Calculated properties

optB86b-vdW, Reuss's bound, as under hydrostatic pressure gives CaTiSiO5 [C2/c] a bulk modulus of 125 GPa. Experimentally, CaTiSiO5 (C2/c) has a bulk modulus of 131.4 GPa (titanite A2/a, isothermal, high-pressure A2/a phase, fit to data above 3.6 GPa, K' fixed at 4, high-pressure X-ray diffraction).

DFT (LDA) gives ferroelectric sodium nitrite a bulk modulus of 35 GPa. When it is measured, the bulk modulus is 21.9 GPa (single crystal, X-ray diffraction in a diamond anvil cell).

BLYP, Reuss's bound, as under hydrostatic pressure gives Cd2SiO4 [Fddd] a bulk modulus of 90 GPa. In the lab, it shows a bulk modulus of 119.2 GPa (single crystal, 298 K, single-crystal X-ray diffraction in a diamond-anvil cell to 9.51 GPa).

DFT-PBE predicts that pseudobrookite-type magnesium dititanate has a bulk modulus of 161 GPa. In experiments on it, the bulk modulus is 158 GPa (karrooite (pseudobrookite type), disordered cations, K' fixed at 4, high-pressure X-ray diffraction).

OFR2, Reuss's bound, as under hydrostatic pressure predicts that body-centered orthorhombic beryllium hydride has a bulk modulus of 26 GPa.

RPBE predicts that spinel-type potassium tetracyanozincate has a bulk modulus of 14 GPa.

revPBE predicts that tetragonal trinickel phosphide has a bulk modulus of 190 GPa. In the lab, Ni3P (I-4) shows a bulk modulus of 195 GPa (schreibersite, 298 K, isothermal, 3rd-order Birch-Murnaghan fit, powder and single-crystal data combined, synchrotron XRD compression).

DFT-r2SCAN predicts that inverse spinel magnesium ferrite [Imma] has a bulk modulus of 184 GPa. Experiment gives MgFe2O4 (alloy, Fd-3m) a bulk modulus of 176.3 GPa (ultrasonics at 300 MPa).

PBEsol, Reuss's bound at 300 K, on the crystal relaxed again in that predicts that La3S4 [I-43d] has a bulk modulus of 80 GPa. Experiment gives La3S4 (I-43d) a bulk modulus of 71.3 GPa (experimental value quoted in Table 1).

HSEsol gives cubic perovskite barium zirconate a bulk modulus of 175 GPa.

BLYP predicts that triclinic CuWO4 [P-1] has a bulk modulus of 58 GPa. As measured, CuWO4 (P-1) has a bulk modulus of 139 GPa.

vdW-DF3-opt2 gives gallium antimonide (GaSb) a bulk modulus of 47 GPa. Experimentally, it has a bulk modulus of 56.35 GPa (zincblende, single crystal, 300 K).

r2SCAN+rVV10, Reuss's bound, as under hydrostatic pressure predicts that bismuthinite (Bi2S3) [Pnma] has a bulk modulus of 34 GPa. Experimentally, Bi2S3 (Pnma) has a bulk modulus of 36.6 GPa.

SCAN gives skutterudite rhodium triantimonide a bulk modulus of 103 GPa. Experiment gives it a bulk modulus of 95 GPa (skutterudite, powder, 298 K, Birch fit below 10 GPa, B0' fixed at 6, high-pressure XRD).

DFT-HSE06 predicts that rutile tin dioxide has a bulk modulus of 211 GPa. In experiments on it, the bulk modulus is 212.3 GPa (cassiterite (rutile structure), 298 K, adiabatic).

PBE+U, Reuss's bound, as under hydrostatic pressure gives orthorhombic PbFeO(BO₃) [Pnma] a bulk modulus of 39 GPa.

SCAN gives orthorhombic barium sulfate (BaSO₄) [Pnma] a bulk modulus of 61 GPa. Experiment gives BaSO4 (Pnma) a bulk modulus of 58.6 GPa (barite-type orthorhombic, powder, 300 K, high-pressure x-ray diffraction).

r2SCANh gives Mg10Si3O14(OH)4 [Pnn2] a bulk modulus of 156 GPa. Experiment gives Mg10Si3O14(OH)4 (superhydrous phase B, Pnnm) a bulk modulus of 132 GPa (300 K).

r2SCAN0 predicts that AuGa2 [Fm-3m] has a bulk modulus of 99 GPa.

vdW-DF2 predicts that nickel (Ni) has a bulk modulus of 156 GPa. In experiments on it, the bulk modulus is 180 GPa (fcc).

vdW-DF2, under hydrostatic pressure gives 2H-tin disulfide a bulk modulus of 22 GPa. When it is measured, the bulk modulus is 29 GPa (berndtite, single crystal, isothermal, linear P-V fit to 5 GPa, static compression).

revPBE+D3, Reuss's bound, as under hydrostatic pressure gives CoCO3 [R-3c] (remark: D3 may have made this false) a bulk modulus of 115 GPa. Measurements on it find a bulk modulus of 125 GPa.

r2SCAN+D3 gives zinc-blende ZnSe [F-43m] a bulk modulus of 68 GPa. In experiments on it, the bulk modulus is 61.8 GPa.

optB88-vdW gives Nb2AlC MAX phase [P63/mmc] a bulk modulus of 175 GPa. Measurements on it find a bulk modulus of 209 GPa (MAX phase).

PBEsol, Reuss's bound, as under hydrostatic pressure gives Be4Si2O7(OH)2 [Cmc21] a bulk modulus of 64 GPa. As measured, Be4Si2O7(OH)2 (Cmc21) has a bulk modulus of 72 GPa (bertrandite, high-pressure X-ray diffraction).

r2SCAN+D3 predicts that rocksalt cesium fluoride [Fm3̄m] has a bulk modulus of 27 GPa. As measured, CsF (Fm-3m) has a bulk modulus of 25 GPa.

PBEsol, Reuss's bound at 300 K, on the crystal relaxed again in that gives rhombohedral boron carbide a bulk modulus of 225 GPa. When it is measured, the bulk modulus is 254 GPa (rhombohedral, 298 K).

DFT-PBEsol gives YAB (YAl3(BO3)4) [R32] a bulk modulus of 196 GPa.

rev-vdW-DF2 predicts that LaFe4Sb12 [Im-3] has a bulk modulus of 90 GPa. Measurements on it find a bulk modulus of 89 GPa (skutterudite, 298 K, 99% dense).

PBEsol, Reuss's bound at 300 K, on the crystal relaxed again in that predicts that NZP-type RbTi₂(PO₄)₃ has a bulk modulus of 117 GPa. Measurements on it find a bulk modulus of 104 GPa (R-3c, single crystal, high-pressure single-crystal XRD).

B3LYP, Reuss's bound, as under hydrostatic pressure predicts that hexagonal lanthanum oxide [P3̄m1] has a bulk modulus of 112 GPa. In experiments on it, the bulk modulus is 102 GPa (powder, high-pressure X-ray diffraction).

LAK predicts that Ti₂InC MAX phase has a bulk modulus of 132 GPa. Experimentally, it has a bulk modulus of 148 GPa (211 MAX phase, hexagonal, powder, 300 K, high-pressure synchrotron XRD in DAC).